Computed values

Q: What does HSEsol give for the (1 1 0) surface plane of Sr5N2Se2 (#12) (9.2 Å thin film)?
A: The calculated band gap E_g is 1.5 eV.

Task: estimate the HISS result for the (1 1 0) surface plane of NaCuC2 (#123) (15.8 Å thin film).
Answer: calculated band gap E_g 2.8 eV

Task: estimate the PBEsol+DMFT result for SrCaRu2Pb4O12 (#2).
Answer: calculated band gap E_g 0.0 eV

Task: estimate the v2-sregTM result for V12Ga2NiPd (#202).
Answer: calculated band gap E_g 0.0 eV

Q: What does HSEsol give for the (001) surface of Nb3WMo8 (Immm) (9.5 Å film)?
A: The calculated band gap E_g is 0.0 eV.

Task: estimate the HSE06 result for the (1 1 0) surface plane of AuZn2Ga (#123) (7.4 Å thin film).
Answer: calculated band gap E_g 0.0 eV

Task: estimate the PBEsol result for Pb3Hg3SeTeS4 (#8).
Answer: calculated band gap E_g 0.5 eV

Q: What does r2SCAN+rVV10 give for the (10-10) surface plane of LaPdPb (#189) (20.1 Å thin film)?
A: The calculated band gap E_g is 0.0 eV.

Task: estimate the r2SCAN result for the (1 0 0) surface plane of CaMgCu (#129) (4.2 Å thin film).
Answer: calculated band gap E_g 0.0 eV

Q: What does HISS give for the (0 1 0) surface plane of BaScAuS3 (#11) (7.8 Å thin film)?
A: The calculated band gap E_g is 3.2 eV.

Q: What does r2SCAN+SOC give for the (1 0 1) surface plane of MoPt (#123) (9.0 Å thin film)?
A: The calculated band gap E_g is 0.0 eV.

Task: estimate the HSE12s result for a slab cut parallel to the (100) plane of HfTi2Al2 (thickness: approx. 7 Å, indexing: ordered cell, substitution: Mg for outermost Al).
Answer: calculated band gap E_g 0.0 eV

Task: estimate the HISS+SOC result for the (11-20) surface of LiAuC2 (P-6m2) (13.1 Å film).
Answer: calculated band gap E_g 2.2 eV

Task: estimate the HSE06 result for the (1 0 0) surface plane of tetragonal TlS (#140) (11.5 Å thin film).
Answer: calculated band gap E_g 1.8 eV
In the lab, bulk TlS (I4/mcm) shows a band gap of 0.94 eV (thermal gap from electrical transport).

Task: estimate the OFR2 result for PdAuBi6 (#148).
Answer: calculated band gap E_g 0.0 eV

Q: What does HSEsol give for a two-dimensional crystal of Tl5InS4 (#12) (2L)?
A: The calculated band gap E_g is 1.1 eV.

Task: estimate the HSE12s result for the (1 0 0) surface plane of LaPdGeP (#129) (8.3 Å thin film).
Answer: calculated band gap E_g 0.0 eV

Task: estimate the HSE06 result for BaGe2 (#212).
Answer: calculated band gap E_g 0.5 eV
As measured, BaGe2 (orthorhombic, Pnma) has a band gap of 1.0 eV.

Task: estimate the HSEsol+SOC result for ScZrRuAg (#99).
Answer: calculated band gap E_g 0.0 eV

Task: estimate the PBEsol result for CaCuSb (#194).
Answer: calculated band gap E_g 0.0 eV

Task: estimate the PBEsol result for the (0 1 0) surface plane of Mg4La2PtPd (#38) (8.5 Å thin film).
Answer: calculated band gap E_g 0.0 eV

Task: estimate the HSE06 result for TiTa2Ru5Al2 (P4/mmm).
Answer: calculated band gap E_g 0.0 eV

Q: What does HSE06 give for a (100) film of Co3Si (about 8 Å thick, with Ni for the outermost Co)?
A: The calculated band gap E_g is 0.0 eV.

Task: estimate the HSE06 result for the (10-10) surface of NiAuSn6 (R-3) (5.5 Å film).
Answer: calculated band gap E_g 0.0 eV